Q: What does r2SCAN meta-GGA give for Ba8Nb7VO28 (Cm)?
A: The density is 4.21 g/cm³, the energy above competing phases is 106 meV/atom and the cohesive energy is 6.37 eV/atom.

Task: estimate the r2SCAN+rVV10 result for a neutral Cu-site vacancy in YCu2ScTe4 (P2/m) (copper-rich environment).
Answer: formation energy -0.25 eV

Task: estimate the r2SCAN meta-GGA result for a N interstitial defect in Ti3Se (Cmcm).
Answer: binding energy of one added N atom 3.75 eV, volume that one added N atom takes up 1.5 Å³ and change of the cell's net moment with one N atom added 0.00 μB

Q: What does r2SCAN meta-GGA give for PbY4N3 (P63/mmc)?
A: The shear modulus is 81 GPa and the Young's modulus is 198 GPa.

Q: What does RPBE give for the (010) surface of marcasite-type NiSe2 (Pnnm) (remark: on (010), C next to Ni, H to Se)?
A: The energy of CH4's fragments side by side in RPBE is 2.06 eV.

Task: estimate the r2SCAN meta-GGA result for CaLaPd2In4 (Amm2).
Answer: density 7.58 g/cm³, energy above competing phases -2 meV/atom, cohesive energy 3.72 eV/atom and states at Fermi level 0.44 per eV per atom

Task: estimate the r2SCAN+rVV10 result for the (20-21) Sc3GeN2 surface (P63/mmc).
Answer: surface energy 1.76 J/m2

Task: estimate the r2SCAN+rVV10 result for Pt3S4 (R-3m).
Answer: shear modulus 41 GPa and Young's modulus 102 GPa

Task: estimate the HSE06 hybrid DFT result for 1T-PtS2.
Answer: calculated least direct gap 1.68 eV and calculated band gap with spin-orbit coupling 1.42 eV
Experimentally, PtS2 (P-3m1) has a band gap of 0.95 eV.

Task: estimate the r2SCAN meta-GGA result for the (201) La2Mn3ZnGe4 surface (P42/mcm).
Answer: surface energy 1.25 J/m2

Q: What does r2SCAN meta-GGA give for CsMn2P2 (I4/mmm)?
A: The density is 4.16 g/cm³, the energy above competing phases is -27 meV/atom, the cohesive energy is 3.46 eV/atom and the states at Fermi level is 0.76 per eV per atom.

Q: What does r2SCANh give for Rb4BiIn(IO3)10 (C2)?
A: The calculated least direct gap is 4.40 eV, the calculated band gap with spin-orbit coupling is 4.09 eV, the density is 5.11 g/cm³ and the energy above competing phases is 17 meV/atom.

Task: estimate the r2SCAN meta-GGA result for the (210) Ta2N surface (P42/mnm) (remark: perhaps lowered by a distortion).
Answer: surface energy 2.54 J/m2

Q: What does r2SCAN meta-GGA give for Ag2ZnGeTe4 (I-4)?
A: The magnetic moment is 0.00 μB/atom.

Q: What does r2SCAN meta-GGA give for Mg7Al22O40 (Cm)?
A: The bulk modulus is 202 GPa.

Q: What does r2SCAN meta-GGA give for OsIr7Be4Ga4 (I4mm) (NM calculation)?
A: The formation energy is -0.45 eV/atom.

Q: What does r2SCAN+rVV10 give for the (110) LiMgPdGa surface (F-43m)?
A: The surface energy is 0.91 J/m2.

Q: What does HSE06 hybrid DFT give for Lu2Zr2O7 (C2/m)?
A: The calculated band gap is 5.81 eV.

Task: estimate the r2SCAN+rVV10 result for anti-CdCl2-type Cs2O.
Answer: shear modulus 6 GPa and Young's modulus 16 GPa

Task: estimate the r2SCAN meta-GGA result for NbO(AsO4) (P4/n).
Answer: free energy of adsorbed OH 2.56 eV, overpotential of oxygen evolution 1.33 V, free energy of the step from OH to O 2.31 eV and distance from 1.6 eV of the free energy of the step from OH to O 0.71 eV

Q: What does r2SCAN meta-GGA give for the (11-20) surface of CuScS2 (P3m1)?
A: The surface energy is 0.73 J/m2.

Q: What does r2SCAN+U give for a neutral vanadium-site vacancy in monoclinic V2O3 (vanadium-rich environment)?
A: The formation energy is 4.00 eV.

Q: What does r2SCANh give for Ga15BN16 (Im-3m)?
A: The formation energy is -0.09 eV/atom.

Q: What does the Hubbard-I limit (on PBEsol, with multiplets scaled to measurement) give for Nd2S3 (Pnma)?
A: The f ion's valence in the Hubbard-I limit is 3 and the energy to bring an electron from the filled bands into the f shell, in the Hubbard-I limit is 3.6 eV.